Computed values

With r2SCAN+D4, we obtain for lithium gallium sulfide (I-42d) a cell volume per atom of 19.7 A^3/atom. Experimentally, LiGaS2 (Pna21) has a volume of 19.90 Å³/atom (diffraction). With PET-OMat-S (machine-learned potential), we obtain for Ga3AsBi2 (I-4m2) a cell volume per atom of 30.3 A^3/atom.